DFT results

1. rhombohedral CuNiBa2 [R3m, No. 160]: r2SCAN+rVV10 (remark: metallic, and in good metals electrons carry most of the heat) electronic thermal conductivity at 300 K from the Wiedemann–Franz law (r2SCAN) 15 W/mK, B/G 3.04, longitudinal elastic wave velocity (vl) 2.30 km/s, transverse speed of sound 1.10 km/s, mean sound speed 1.24 km/s, Debye temperature 114 K, minimum lattice thermal conductivity κ_min 0.24 W/mK
2. LaCo2As2 [I4/mmm]: r2SCAN (remark: metallic, and in good metals electrons carry most of the heat) κe at 300 K (Wiedemann–Franz, PBEsol) 24 W/mK, B/G 1.76, longitudinal elastic wave velocity (vl) 4.75 km/s, transverse speed of sound 2.70 km/s, mean sound speed 3.01 km/s, Debye temperature 346 K, minimum lattice thermal conductivity κ_min 0.85 W/mK
3. orthorhombic TiZr2N3 [Immm, No. 71]: r2SCAN (remark: metallic, and in good metals electrons carry most of the heat) κe at 300 K (Wiedemann–Franz, PBEsol) 41 W/mK, B/G 1.64, longitudinal elastic wave velocity (vl) 8.47 km/s, transverse speed of sound 4.91 km/s, mean sound speed 5.45 km/s, Debye temperature 723 K, minimum lattice thermal conductivity κ_min 2.0 W/mK
4. rhombohedral Sc2N [R-3m, No. 166]: r2SCAN (remark: metallic, and in good metals electrons carry most of the heat) electronic thermal conductivity κe at 300 K estimated using the Wiedemann-Franz law 22 W/mK, B/G 1.89, longitudinal elastic wave velocity (vl) 7.08 km/s, transverse speed of sound 3.94 km/s, mean sound speed 4.39 km/s, Debye temperature 519 K, minimum lattice thermal conductivity κ_min 1.3 W/mK
5. tetragonal RhThSi3 [I4mm, No. 107]: r2SCAN (remark: metallic, and in good metals electrons carry most of the heat) electronic thermal conductivity κe at 300 K estimated using the Wiedemann-Franz law 24 W/mK, B/G 2.10, longitudinal elastic wave velocity (vl) 5.36 km/s, transverse speed of sound 2.89 km/s, mean sound speed 3.23 km/s, Debye temperature 370 K, minimum lattice thermal conductivity κ_min 0.92 W/mK
6. orthorhombic NbZrB4 [Immm, No. 71]: r2SCAN (remark: metallic, and in good metals electrons carry most of the heat) electronic thermal conductivity κe at 300 K estimated using the Wiedemann-Franz law 92 W/mK, B/G 1.19, longitudinal elastic wave velocity (vl) 9.36 km/s, transverse speed of sound 5.89 km/s, mean sound speed 6.48 km/s, Debye temperature 904 K, minimum lattice thermal conductivity κ_min 2.6 W/mK
7. cubic CuSe2: r2SCAN (remark: metallic, and in good metals electrons carry most of the heat) electronic thermal conductivity κe at 300 K estimated using the Wiedemann-Franz law 13 W/mK, B/G 2.49, longitudinal elastic wave velocity (vl) 4.18 km/s, transverse speed of sound 2.14 km/s, mean sound speed 2.39 km/s, Debye temperature 266 K, minimum lattice thermal conductivity κ_min 0.66 W/mK [measured: Debye temperature = 250 K (calorimetric, low-temperature specific heat)]
8. tetragonal FeCu3S4 [I-42m, No. 121]: r2SCAN (remark: metallic, and in good metals electrons carry most of the heat) κe at 300 K (Wiedemann–Franz, PBEsol) 12 W/mK, B/G 3.89, longitudinal elastic wave velocity (vl) 5.10 km/s, transverse speed of sound 2.23 km/s, mean sound speed 2.52 km/s, Debye temperature 288 K, minimum lattice thermal conductivity κ_min 0.79 W/mK
9. cubic ZnIrRhSi [F-43m, No. 216]: r2SCAN (remark: metallic, and in good metals electrons carry most of the heat) electronic thermal conductivity κe at 300 K estimated using the Wiedemann-Franz law 48 W/mK, B/G 4.04, longitudinal elastic wave velocity (vl) 5.18 km/s, transverse speed of sound 2.24 km/s, mean sound speed 2.53 km/s, Debye temperature 320 K, minimum lattice thermal conductivity κ_min 0.97 W/mK
10. tetragonal HfGeTe [P4/nmm, No. 129]: r2SCAN (remark: metallic, and in good metals electrons carry most of the heat) electronic thermal conductivity κe at 300 K estimated using the Wiedemann-Franz law 45 W/mK, B/G 1.21, longitudinal elastic wave velocity (vl) 3.09 km/s, transverse speed of sound 1.94 km/s, mean sound speed 2.13 km/s, Debye temperature 221 K, minimum lattice thermal conductivity κ_min 0.47 W/mK
11. ZrV2B2 [I4/mmm]: r2SCAN (remark: metallic, and in good metals electrons carry most of the heat) electronic thermal conductivity κe at 300 K estimated using the Wiedemann-Franz law 62 W/mK, B/G 1.61, longitudinal elastic wave velocity (vl) 8.05 km/s, transverse speed of sound 4.70 km/s, mean sound speed 5.21 km/s, Debye temperature 684 K, minimum lattice thermal conductivity κ_min 1.9 W/mK
12. rhombohedral Ga3Ni4Ge [R3, No. 146]: r2SCAN (remark: metallic, and in good metals electrons carry most of the heat) κe at 300 K (Wiedemann–Franz, PBEsol) 57 W/mK, B/G 2.18, longitudinal elastic wave velocity (vl) 5.50 km/s, transverse speed of sound 2.93 km/s, mean sound speed 3.28 km/s, Debye temperature 423 K, minimum lattice thermal conductivity κ_min 1.2 W/mK
13. monoclinic Au2Ca5 [C2/c, No. 15]: r2SCAN (remark: metallic, and in good metals electrons carry most of the heat) electronic thermal conductivity κe at 300 K estimated using the Wiedemann-Franz law 20 W/mK, B/G 2.62, longitudinal elastic wave velocity (vl) 3.26 km/s, transverse speed of sound 1.64 km/s, mean sound speed 1.84 km/s, Debye temperature 173 K, minimum lattice thermal conductivity κ_min 0.36 W/mK
14. orthorhombic AgLaSrSi3 [Fmmm, No. 69]: r2SCAN (remark: metallic, and in good metals electrons carry most of the heat) electronic thermal conductivity κe at 300 K estimated using the Wiedemann-Franz law 9.4 W/mK, B/G 1.47, longitudinal elastic wave velocity (vl) 5.32 km/s, transverse speed of sound 3.18 km/s, mean sound speed 3.52 km/s, Debye temperature 367 K, minimum lattice thermal conductivity κ_min 0.80 W/mK
15. orthorhombic CuPt2Sr2 [Immm, No. 71]: r2SCAN (remark: metallic, and in good metals electrons carry most of the heat) electronic thermal conductivity κe at 300 K estimated using the Wiedemann-Franz law 57 W/mK, B/G 2.32, longitudinal elastic wave velocity (vl) 3.64 km/s, transverse speed of sound 1.90 km/s, mean sound speed 2.13 km/s, Debye temperature 224 K, minimum lattice thermal conductivity κ_min 0.52 W/mK
16. orthorhombic Al2GaRhSc3Ge2 [Amm2, No. 38]: r2SCAN (remark: metallic, and in good metals electrons carry most of the heat) electronic thermal conductivity κe at 300 K estimated using the Wiedemann-Franz law 17 W/mK, B/G 1.42, longitudinal elastic wave velocity (vl) 6.35 km/s, transverse speed of sound 3.83 km/s, mean sound speed 4.23 km/s, Debye temperature 488 K, minimum lattice thermal conductivity κ_min 1.2 W/mK
17. orthorhombic HfAsS [Immm, No. 71]: r2SCAN (remark: metallic, and in good metals electrons carry most of the heat) electronic thermal conductivity κe at 300 K estimated using the Wiedemann-Franz law 7.4 W/mK, B/G 1.51, longitudinal elastic wave velocity (vl) 5.05 km/s, transverse speed of sound 3.00 km/s, mean sound speed 3.32 km/s, Debye temperature 371 K, minimum lattice thermal conductivity κ_min 0.87 W/mK
18. rhombohedral GaRu4Zr2Sc [R-3m, No. 166]: r2SCAN (remark: metallic, and in good metals electrons carry most of the heat) electronic thermal conductivity κe at 300 K estimated using the Wiedemann-Franz law 51 W/mK, B/G 2.42, longitudinal elastic wave velocity (vl) 5.66 km/s, transverse speed of sound 2.92 km/s, mean sound speed 3.27 km/s, Debye temperature 386 K, minimum lattice thermal conductivity κ_min 1.0 W/mK
19. SrMg2Ag4 [I4/mmm]: r2SCAN (remark: metallic, and in good metals electrons carry most of the heat) electronic thermal conductivity κe at 300 K estimated using the Wiedemann-Franz law 67 W/mK, B/G 2.60, longitudinal elastic wave velocity (vl) 3.70 km/s, transverse speed of sound 1.87 km/s, mean sound speed 2.09 km/s, Debye temperature 225 K, minimum lattice thermal conductivity κ_min 0.54 W/mK
20. orthorhombic AuPdRhLa [Pmmm, No. 47]: r2SCAN (remark: metallic, and in good metals electrons carry most of the heat) electronic thermal conductivity κe at 300 K estimated using the Wiedemann-Franz law 54 W/mK, B/G 2.81, longitudinal elastic wave velocity (vl) 3.92 km/s, transverse speed of sound 1.92 km/s, mean sound speed 2.16 km/s, Debye temperature 242 K, minimum lattice thermal conductivity κ_min 0.61 W/mK
21. orthorhombic AlSc3O [Cmcm, No. 63]: r2SCAN (remark: metallic, and in good metals electrons carry most of the heat) electronic thermal conductivity κe at 300 K estimated using the Wiedemann-Franz law 19 W/mK, B/G 1.38, longitudinal elastic wave velocity (vl) 7.67 km/s, transverse speed of sound 4.66 km/s, mean sound speed 5.14 km/s, Debye temperature 594 K, minimum lattice thermal conductivity κ_min 1.4 W/mK
22. tetragonal Fe2Sr3O7 [I4/mmm, No. 139]: r2SCAN+U (remark: metallic, and in good metals electrons carry most of the heat) κe at 300 K (Wiedemann–Franz, PBEsol) 16 W/mK, B/G 1.72, longitudinal elastic wave velocity (vl) 6.75 km/s, transverse speed of sound 3.86 km/s, mean sound speed 4.29 km/s, Debye temperature 552 K, minimum lattice thermal conductivity κ_min 1.5 W/mK
23. Zr5Ni4Al [P4/m]: r2SCAN (remark: metallic, and in good metals electrons carry most of the heat) electronic thermal conductivity κe at 300 K estimated using the Wiedemann-Franz law 9.5 W/mK, B/G 3.12, longitudinal elastic wave velocity (vl) 5.35 km/s, transverse speed of sound 2.53 km/s, mean sound speed 2.85 km/s, Debye temperature 330 K, minimum lattice thermal conductivity κ_min 0.88 W/mK